Simulation summary

Compound & Symmetry & Case & Functional & Volume [Å³ per atom] & measured \\
\hline
B2 YIr & Pm-3m & - & DFT-PBEsol & 19 & volume = 19.65 Å³/atom (diffraction) \\
NaMgAs & P4/nmm & - & PET-OMAD-S (machine-learned potential) & 23 & volume = 23.18 Å³/atom (diffraction) \\
B1 PbTe & - & - & DFT-r2SCAN & 35 & volume = 33.90 Å³/atom (diffraction) \\
Li2Sn & P63/mmc & - & PET-OMAD-S (machine-learned potential) & 18 & - \\
TlGaSe2 & I4/mcm & - & PET-MAD-S 1.6 (machine-learned potential) & 27 & volume = 26.01 Å³/atom (diffraction) \\
hexagonal close-packed Ti & - & at 6 GPa & RPBE & 17 & Ti (P63/mmc) at ambient pressure: volume = 17.66 Å³/atom (diffraction) \\
zinc-blende ZnSe & F-43m & -1.6% uniaxial strain along [001] & RPBE+D3 & 23 & unstrained ZnSe (F-43m): volume = 22.76 Å³/atom (diffraction) \\
Ta2Si & I4/mcm & - & DFT-PBEsol & 16 & - \\
tetragonal LaVO4 & - & - & DFT-PBEsol & 15 & LaVO4 (P21/c): volume = 13.91 Å³/atom (diffraction) \\
IrPd & P4/mmm & - & DFT-PBEsol & 14 & - \\
B1 RbF & - & - & DFT-PBEsol & 22 & volume = 22.43 Å³/atom (diffraction) \\
Mg3STe2 & I-4m2 & - & DFT-PBEsol & 29 & - \\
α-Ta & - & - & optB88-vdW & 18 & volume = 18.01 Å³/atom (diffraction) \\
CuIr & P-3m1 & - & DFT-PBEsol & 13 & - \\
MgLi2O2 & P-3m1 & - & DFT (LDA) & 8 & - \\
hcp Re & P63/mmc & -2.4% biaxial strain in the (0001) plane & AM05 & 14 & unstrained Re (P63/mmc): volume = 14.71 Å³/atom (diffraction) \\
AgCuIn & F-43m & - & DFT-PBEsol & 19 & - \\
rock-salt AgBr & - & - & DFT-PBEsol & 23 & volume = 24.04 Å³/atom (diffraction) \\
rutile SnO2 & P42/mnm & at 4 GPa & PET-MAD-S 1.6 (machine-learned potential) & 12 & SnO2 (P42/mnm) at ambient pressure: volume = 11.91 Å³/atom (diffraction) \\
hcp Cd & P63/mmc & - & MACE-MPA-0 (machine-learned potential) & 23 & volume = 21.59 Å³/atom (diffraction) \\
Pt2Al3 & P-3m1 & - & DFT-PBEsol & 16 & - \\
Sr2PdO3 & Immm & - & DFT-r2SCAN & 15 & volume = 15.10 Å³/atom (diffraction) \\
B2NAs & P-4m2 & +1.5% uniaxial strain along [110] & revPBE & 10 & - \\
NbCuRhAl & P4mm & - & DFT-r2SCAN & 14 & - \\